First-principles data

Formula & Space group & Case & Method & Remark & V/N [Å³/atom] & experiment \\
\hline
Ga2AlAs3 & C2221 & - & PBE+D3(BJ) & - & 23.0 & - \\
VCoSi$_2$ & P2$_1$, monoclinic & - & MACE-MPA-0 (machine-learned potential) & - & 12.0 & - \\
GaAl$_2$As$_3$ & P3m1, trigonal & - & SevenNet-0 (machine-learned potential) & - & 23.6 & - \\
ScInGa2O6 & R3 & - & PET-OMat-S (machine-learned potential) & - & 11.3 & - \\
barium iron niobate & P4/mmm, tetragonal & -3% biaxial strain in the (001) plane & PBEsol & not the ground state & 12.8 & - \\
C40 vanadium disilicide & P6$_4$22, hexagonal & -4.5% biaxial strain in the (10-10) plane & r2SCAN & - & 11.6 & unstrained VSi2 (P6422): volume 12.82 Å³/atom (diffraction) \\
Al$_3$Y$_2$N$_5$ & Immm, orthorhombic & - & r2SCAN & - & 11.1 & - \\
Ge$_3$As$_4$ & P31c, trigonal & - & LDA & - & 23.5 & - \\
GeHf2O6 & C222 & - & PBE & - & 22.4 & - \\
L10 FeNi & P4/mmm, tetragonal & at 9 GPa & PBE & - & 10.9 & FeNi (P4/mmm) at ambient pressure: volume 11.49 Å³/atom (diffraction) \\
AlGaO$_3$ & R3c, rhombohedral & +0.75% biaxial strain in the (0001) plane & PBEsol & - & 9.2 & - \\
wurtzite indium phosphide & P6$_3$mc, hexagonal & -2% biaxial strain in the (11-20) plane & PBEsol & - & 24.7 & unstrained InP (F-43m): volume 25.41 Å³/atom (diffraction) \\